DFT results

crystal  space group  method  cell volume per atom [Å3/atom]  expt.
cadmium mercury telluride (CdHg₂Te₃)  P3m1  DFT-r2SCAN  35  -
lithium silver fluoride (LiAgF₂)  P4/mmm  DFT-PBE  12  -
theta-tantalum(III) nitride  -  DFT-PBEsol  11  volume 10.78 Å³/atom (diffraction)
Hg3 S2 Se2 Zn1  Pm  Stillinger-Weber (force field)  25  -
breithauptite (NiSb)  P63/mmc  DFT-r2SCAN  17  volume 17.28 Å³/atom (diffraction)
Cl2 O1 Ru1  Immm  DFT (LDA)  17  -
Na6S5O  P31m  DFT-PBEsol  21  -
indium aluminum nitride (InAlN₂)  P3m1  DFT-PBE  13  -
YBiI6  R3  PBE+D3(BJ)  42  -
RbAsF6  R-3  DFT-PBEsol  15  -
hafnium zirconium chloride (HfZrCl₈)  P2  PBE+D3(BJ)  27  -
lanthanum scandium antimonide (LaScSb)  I4/mmm  DFT-PBEsol  28  -
intermetallic MgAg  R-3m  PET-MAD-S 1.6 (machine-learned potential)  19  MgAg (Pm-3m): volume 18.00 Å³/atom (diffraction)
Sr2TiSnO6  P4/mmm  vdW-DF-C09  13  -
La4 O4 S1 Se1  P2/m  SevenNet-0 (machine-learned potential)  20  -
hexagonal nickel sulphide  -  DFT-PBEsol  13  volume 13.71 Å³/atom (300 K, diffraction)